trigonal K<sub>3</sub>CuCr<sub>2</sub>O<sub>8</sub> (#164) was studied in DFT-PBE, where its computed smallest valence-to-conduction band gap at the same k-point equals 1.102 eV.
B20 nickel monosilicide was studied in revPBE, where its density of electronic states g(E) within roughly 0.2 eV on either side of the Fermi level equals 0.343 states/eV per atom.
trigonal GeSiO<sub>4</sub> (#150) (-2% biaxial strain in the (0001) plane) was studied in DFT-r2SCAN, where its harmonic mean of the directional hole effective masses equals 2.141 m_e, its strain energy equals 3.681 meV per atom and its mean in-plane normal stress in the tension-positive convention equals -1.455 GPa.
ZrBr4 (P2/c) (+3% biaxial strain in the (001) plane, other dimensions held) was studied in rev-vdW-DF2, where its strain energy equals 3.304 meV per atom and its mean in-plane normal stress in the tension-positive convention equals 0.541 GPa.
Within DFT-PBE, pyrochlore AgTaO3 (Fd-3m) (+2.4% biaxial strain in the (110) plane, other dimensions held) is found to have an average electron effective mass of 0.40 m_e.
hexagonal NaLiS<sub>2</sub> (#194) (+2.25% biaxial strain in the (0001) plane, other dimensions held) was studied in DFT-r2SCAN, where its average electron effective mass equals 0.45 m_e.
Within DFT-PBEsol, rhombohedral ScGaN<sub>2</sub> (#166) is found to have a volume per atom of 10.3 A^3/atom.
trigonal magnesium germanium nitride (#156) was studied in DFT-PBEsol, where its G<sub>H</sub> equals 71.84 GPa, its polycrystalline Young's modulus (Hill) equals 183.9 GPa, its C<sub>11</sub> equals 251.4 GPa, its C<sub>12</sub> equals 97.85 GPa and its C<sub>13</sub> equals 68.17 GPa.
Within MACE-MPA-0 (machine-learned potential), tetragonal TiTaNbCo<sub>9</sub> (#99) (+1.6% biaxial strain in the (100) plane) is found to have a strain energy of 5.045 meV per atom and a mean in-plane normal stress in the tension-positive convention of 4.009 GPa.
tetragonal La<sub>2</sub>FeScO<sub>6</sub> (#123) (at 10 GPa) was studied in DFT-PBE, where its volume per atom equals 11.8 A^3/atom.
Within DFT-PBE, tetragonal La<sub>2</sub>RuAlO<sub>6</sub> (#123) is found to have a magnetic moment of 0.00 Bohr magnetons per atom.
orthorhombic BST50 (#44) (+2.4% uniaxial strain along [100]) was studied in DFT-PBE, where its computed energy band gap equals 2.17 eV. In the lab, BaSrTi2O6 (alloy, Pm-3m) shows a band gap of 3.46 eV (film, optical absorption edge).
trigonal AlGaN<sub>2</sub> (#156) was studied in MACE-MPA-0 (machine-learned potential), where its G<sub>H</sub> equals 105.4 GPa, its polycrystalline Young's modulus (Hill) equals 261.8 GPa, its C<sub>11</sub> equals 322.2 GPa, its C<sub>12</sub> equals 114.0 GPa, its C<sub>13</sub> equals 70.43 GPa and its C<sub>33</sub> equals 366.3 GPa.
AuGa2 (Fm-3m) was studied in SevenNet-0 (machine-learned potential), where its bulk modulus B equals 63 GPa.
Within optB86b-vdW, orthorhombic Pt<sub>2</sub>NiGe<sub>2</sub> (#38) (at 2.5 GPa) is found to have a density of electronic states g(E) within roughly 0.2 eV on either side of the Fermi level of 0.423 states/eV per atom.
orthorhombic lead scandium antimonate (#38) was studied in DFT-r2SCAN, where its harmonic mean of the directional hole effective masses equals 0.669 m_e.
Within DFT-PBE, monoclinic ZrTa<sub>4</sub>C<sub>5</sub> (#12) (+2.4% biaxial strain in the (001) plane) is found to have a longest Zr bond length in the first coordination shell of 2.353 angstrom and a strain along the (001) plane normal of -1.198 %.
monoclinic Ge<sub>4</sub>SSe<sub>2</sub>Te (#6) (+1% uniaxial strain along [010], other dimensions held) was studied in HSE06@PBE, where its computed energy band gap equals 0.89 eV.
Within revTPSS, trigonal VMoN<sub>2</sub> (#164) is found to have a computed energy band gap of 0.00 eV.
Within DFT-r2SCAN, rhombohedral Zr<sub>3</sub>TiZn<sub>8</sub> (#160) (+0.75% uniaxial strain along [0001]) is found to have a density of electronic states g(E) within roughly 0.4 eV on either side of the Fermi level of 0.968 states/eV per atom, a strain energy of 0.355 meV per atom and a uniaxial stress σ (positive in tension) of 1.128 GPa.
orthorhombic AgCuHg (#74) was studied in DFT-PBE (remark: doubtful: it includes the strain energy of another functional's geometry), where its E<sub>f</sub> equals 0.18 eV/atom.
Within DFT-PBE, orthorhombic hafnium titanate (#59) (at 5 GPa) is found to have a computed smallest valence-to-conduction band gap at the same k-point of 2.264 eV.
Within DFT (LDA), FeCoNi2 (Pmm2) is found to have a magnetic moment of 1.36 Bohr magnetons per atom.
Within GFN1-xTB (tight binding), monoclinic SiGe (#11) (+2% biaxial strain in the (001) plane, other dimensions held) (remark: doubtful: the gap is so narrow that the bands may be inverted) is found to have a harmonic mean of the directional hole effective masses of 0.166 m_e.
rock-salt scandium nitride (#225) (+2.25% shear strain between [001] and [110]) was studied in DFT-HSE06, where its computed energy band gap equals 0.85 eV. Experimentally, unstrained ScN (Fm-3m) has a band gap of 0.9 eV.
SnSi2O6 (C2) was studied in CHGNet 0.3.0 (machine-learned potential), where its volume per atom equals 15.7 A^3/atom.
monoclinic SnSiO<sub>4</sub> (#4) was studied in DFT-PBEsol (remark: doubtful), where its harmonic mean of the directional hole effective masses equals 4.808 m_e.
Within revPBE, Ga2S2Te (I41md) (at 2 GPa) is found to have a volume per atom of 26.1 A^3/atom.
Within DFT-PBE, rhombohedral GaAl<sub>3</sub>N<sub>4</sub> (#166) (+0.75% biaxial strain in the (11-20) plane) is found to have a volume per atom of 8.9 A^3/atom.
NaCuO (I4/mmm) (+1.5% uniaxial strain along [100]) was studied in DFT-PBE, where its computed smallest valence-to-conduction band gap at the same k-point equals 1.337 eV.
trigonal In<sub>3</sub>GaSe<sub>2</sub>S<sub>2</sub> (#156) was studied in HSE06@PBE, where its computed energy band gap equals 1.01 eV.
Within rev-vdW-DF2, hexagonal-diamond germanium (#194) (+3% uniaxial strain along [11-20]) (remark: without LO-TO splitting) is found to have a highest Γ-point phonon frequency of 266 1/cm. Measurements on unstrained Ge (4-layer polytype, P63/mmc) find a highest zone-centre phonon of 299 cm⁻¹ (powder, Raman).